DFT results

Experiment gives Mg (P63/mmc) a volume of 23.24 Å³/atom (diffraction). When hcp Mg (P63/mmc) is calculated with r2SCAN, the cell volume per atom is 22.4 Å³ per atom.
As measured, unstrained CsMn2P2 (I4/mmm) has a volume of 23.87 Å³/atom (diffraction). When CsMn2P2 (I4/mmm) (-0.8% biaxial strain in the (001) plane) is calculated with LDA, the cell volume per atom is 19.7 Å³ per atom.
In the lab, unstrained Fe (Im-3m) shows a volume of 11.78 Å³/atom (298 K, diffraction). We ran PBE on Fe (I4/mmm) (-0.8% uniaxial strain along [100]) and found that its cell volume per atom is 10.7 Å³ per atom.
We ran PBE on LuSiGeNbO8 (I-4m2) (at 4 GPa) and found that its cell volume per atom is 11.4 Å³ per atom.
When TaTiRu2 (P4/mmm) is calculated with PBEsol, the cell volume per atom is 14.8 Å³ per atom.
Experimentally, IrSn (P63/mmc) has a volume of 19.05 Å³/atom (diffraction). When NiAs-type IrSn is calculated with PET-OMat-S (machine-learned potential), the cell volume per atom is 19.9 Å³ per atom.
When In2Si2O7 (C2/m) is measured, the volume is 11.89 Å³/atom (300 K, diffraction). When In2Si2O7 (C2/m) is calculated with LDA, the cell volume per atom is 11.7 Å³ per atom.
When NiCo2S4 (C2/m) is calculated with r2SCAN+rVV10, the cell volume per atom is 13.9 Å³ per atom.
When TaNbCN (P-6m2) (-1% biaxial strain in the (0001) plane) is calculated with PBEsol, the cell volume per atom is 10.8 Å³ per atom.
In the lab, unstrained CaGaGeH (P3m1) shows a volume of 17.90 Å³/atom (diffraction). When CaGaGeH (P3m1) (+1% biaxial strain in the (0001) plane) is calculated with r2SCAN, the cell volume per atom is 17.8 Å³ per atom.
In the lab, unstrained WSe2 (P63/mmc) shows a volume of 20.15 Å³/atom (diffraction). When 2H-WSe2 (-3% uniaxial strain along [0001]) is calculated with LDA, the cell volume per atom is 19.0 Å³ per atom.
We ran PET-OMAD-S (machine-learned potential) on ordered Mg0.5Zn0.5S0.5Se0.5 (P3m1) and found that its cell volume per atom is 22.5 Å³ per atom.
We ran r2SCAN on Ba3Hf2O7 (I4/mmm) (at 1.5 GPa) and found that its cell volume per atom is 15.5 Å³ per atom.
We ran SevenNet-0 (machine-learned potential) on Hf2ZrSiO8 (Amm2) and found that its cell volume per atom is 11.4 Å³ per atom.
When NiMn (P4/mmm) at ambient pressure is measured, the volume is 11.89 Å³/atom (diffraction). When NiMn (Amm2) (at 15 GPa) is calculated with SevenNet-l3i5 (machine-learned potential), the cell volume per atom is 10.2 Å³ per atom.
When ZnO (P6_3mc) is calculated with r2SCAN, the cell volume per atom is 11.8 Å³ per atom.